{"compound": "orthorhombic GaAlCo2Cr2", "space_group": "Aem2, No. 39", "system": "superlattice period 2 + 2", "method": "MACE-MPA-0 (machine-learned potential)", "shear modulus (VRH average) [GPa]": 67.53, "Hill-averaged Young's modulus [GPa]": 173.8, "Poisson's ratio (Voigt–Reuss–Hill average)": 0.287, "longitudinal wave velocity of the polycrystalline aggregate [km/s]": 5.490, "polycrystalline transverse sound velocity [km/s]": 3.000, "Debye temperature from elastic constants [K]": 438.1}
{"compound": "cubic perovskite AlLaO3", "method": "evGW0@r2SCAN", "remark": "doubtful: the result may have an error that comes from the set-up or the analysis", "photon energy at which the absorption coefficient reaches 10 μm⁻¹ [eV]": 6.347, "real refractive index (193 nm)": 2.720, "extinction coefficient κ (λ = 193 nm)": 0.201, "expt.": "AlLaO3 (phase not stated): refractive index = 4.98 (at 299792 nm, at 1 THz)"}
{"compound": "trigonal In4AuAg", "space_group": "P-3m1, No. 164", "system": "superlattice period 4 + 4", "method": "HSE12s", "remark": "doubtful: differences from other cells or methods may come from unequal k-meshes, smearings or other settings", "DOS near EF (about ±0.4 eV) [states/eV per atom]": 0.305}
{"compound": "HfTiAg2", "space_group": "Pmm2", "system": "3 + 3 superlattice", "method": "r2SCAN meta-GGA", "mean atomic volume [Å³/atom]": 18.1}
{"compound": "MoWFe6", "space_group": "C2/m", "system": "2 + 2 superlattice", "method": "PET-OMat-S (machine-learned potential)", "shear modulus (VRH average) [GPa]": 71.31, "Hill-averaged Young's modulus [GPa]": 189.4, "Poisson's ratio (Voigt–Reuss–Hill average)": 0.328, "longitudinal wave velocity of the polycrystalline aggregate [km/s]": 5.212, "polycrystalline transverse sound velocity [km/s]": 2.635, "Debye temperature from elastic constants [K]": 379.7}
{"compound": "Y3PSbAs", "space_group": "Pmmn", "system": "2 + 2 superlattice", "method": "DFT (PBEsol)", "mean atomic volume [Å³/atom]": 24.7}
{"compound": "tetragonal Ti2Fe4SiGe", "space_group": "P4/nmm, No. 129", "system": "superlattice period 2 + 2", "method": "PET-OMat-S+D3(BJ) (machine-learned potential)", "shear modulus (VRH average) [GPa]": 150.2, "Hill-averaged Young's modulus [GPa]": 371.6, "Poisson's ratio (Voigt–Reuss–Hill average)": 0.237, "longitudinal wave velocity of the polycrystalline aggregate [km/s]": 7.552, "polycrystalline transverse sound velocity [km/s]": 4.432, "Debye temperature from elastic constants [K]": 649.9}
{"compound": "orthorhombic AuPdLi", "space_group": "Imma, No. 74", "system": "superlattice period 1 + 1", "method": "rSCAN", "remark": "doubtful: it includes the strain energy of another functional's geometry", "enthalpy of formation [eV atom⁻¹]": -0.32}
{"compound": "monoclinic PdCuHf2", "space_group": "P2_1/m, No. 11", "system": "superlattice period 4 + 4", "method": "HSE06 hybrid DFT", "enthalpy of formation [eV atom⁻¹]": -0.46}
{"compound": "cubic Ni3Mo", "space_group": "Pm-3m, No. 221", "method": "EAM (force field)", "mean atomic volume [Å³/atom]": 11.8, "expt.": "Ni3Mo (Pmmn): volume = 11.90 Å³/atom (diffraction)"}
{"compound": "SrLaCo", "space_group": "Cmcm", "method": "r2SCAN+rVV10", "DOS near EF (about ±0.4 eV) [states/eV per atom]": 1.208}
{"compound": "tetragonal YLiMg2", "space_group": "P4/mmm, No. 123", "system": "superlattice period 4 + 4", "method": "r2SCAN meta-GGA", "mass density [g cm⁻³]": 2.463, "nearest-neighbor distance averaged over all atoms [Å]": 3.132, "unit-cell parameter a [Å]": 3.620, "lattice constant c [Å]": 29.73, "average distance from Y to its 8 nearest neighbors [Å]": 3.300, "average distance from Li to its 8 nearest neighbors [Å]": 3.037}
{"compound": "tetragonal AgPd2Fe", "space_group": "P4/mmm, No. 123", "method": "v2-sregTM", "magnetization M [μB/atom]": 0.90}
{"compound": "orthorhombic Ag2CsIBrCl", "space_group": "Amm2, No. 38", "system": "superlattice period 1 + 1", "method": "r2SCAN meta-GGA", "mean atomic volume [Å³/atom]": 36.3}
{"compound": "rhombohedral Sc2SbS", "space_group": "R-3m, No. 166", "method": "PET-OMat-S (machine-learned potential)", "enthalpy of formation [eV atom⁻¹]": -1.36}
{"compound": "AlB2-type ZrB2", "method": "HSE06 hybrid DFT", "mean atomic volume [Å³/atom]": 10.2, "expt.": "volume = 10.18 Å³/atom (diffraction)"}
{"compound": "rhombohedral SnCeO4", "space_group": "R-3m, No. 166", "system": "superlattice period 1 + 1", "method": "rev-vdW-DF2", "calculated Eg [eV]": 1.28}
{"compound": "CrSCl", "system": "2D sheet, bilayer, one layer rotated by 180°, Cl directly above Cl", "method": "DFT-LDA", "highest spin moment of any atom [μB]": 2.750}
{"compound": "orthorhombic Sr4SeSTe2", "space_group": "Pmm2, No. 25", "method": "r2SCAN meta-GGA", "hole effective mass (harmonic mean over directions) [m_e]": 0.461}
{"compound": "La2CuAuIn2Ga4", "space_group": "Pmm2", "system": "1 + 1 superlattice", "method": "vdW-DF", "DOS near EF (about ±0.4 eV) [states/eV per atom]": 0.332}
{"compound": "monoclinic Na4SiGeO6", "space_group": "Cm, No. 8", "system": "superlattice period 1 + 1", "method": "DFT-LDA", "enthalpy of formation [eV atom⁻¹]": -2.34}
{"compound": "orthorhombic GaPd2Sr", "space_group": "Pmmn, No. 59", "method": "rMS-RPBEl", "DOS near EF (about ±0.4 eV) [states/eV per atom]": 0.341}
{"compound": "tetragonal CdZnAu2Mg4Ba2", "space_group": "P4mm, No. 99", "system": "superlattice period 2 + 2", "method": "HSE06 hybrid DFT", "remark": "doubtful", "DOS near EF (about ±0.4 eV) [states/eV per atom]": 0.509}
{"compound": "monoclinic AlCoMn2Sc2", "space_group": "C2/m, No. 12", "method": "DFT (PBEsol)", "unit-cell parameter a [Å]": 8.808, "b [Å]": 4.693, "lattice constant c [Å]": 4.998, "mass density [g cm⁻³]": 5.567, "nearest-neighbor distance averaged over all atoms [Å]": 2.538, "lattice parameter β (conventional cell) [deg]": 124.4}
{"compound": "tetragonal Sn2GaZr", "space_group": "I4/mmm, No. 139", "method": "DFT (PBEsol)", "mean atomic volume [Å³/atom]": 21.1}
{"compound": "rhombohedral Zn3CuTi2", "space_group": "R-3m, No. 166", "method": "PET-OMat-S (machine-learned potential)", "enthalpy of formation [eV atom⁻¹]": -0.18}
{"compound": "orthorhombic CoFeC", "space_group": "P2_12_12, No. 18", "system": "superlattice period 2 + 2", "method": "r2SCAN meta-GGA", "magnetization M [μB/atom]": 0.71}
{"compound": "Cu2ScAlO4", "space_group": "R-3m", "system": "1 + 1 superlattice", "method": "r2SCAN meta-GGA", "mean atomic volume [Å³/atom]": 11.4}
{"compound": "tetragonal PdNiSc2", "space_group": "P4/mmm, No. 123", "system": "superlattice period 4 + 4", "method": "OFR2", "remark": "doubtful: it includes the strain energy of another functional's geometry", "enthalpy of formation [eV atom⁻¹]": -0.68}
{"compound": "tetragonal ZnPt2Ni", "space_group": "P4/mmm, No. 123", "method": "DFT-LDA", "calculated Eg [eV]": 0.00}
{"compound": "orthorhombic PdHfSi", "space_group": "Pnma, No. 62", "method": "HSE06 hybrid DFT", "mean atomic volume [Å³/atom]": 16.1, "expt.": "volume = 16.05 Å³/atom (diffraction)"}
{"compound": "orthorhombic ZnMgSe2", "space_group": "Cmmm, No. 65", "system": "superlattice period 1 + 1", "method": "TASK", "hole effective mass (harmonic mean over directions) [m_e]": 0.767}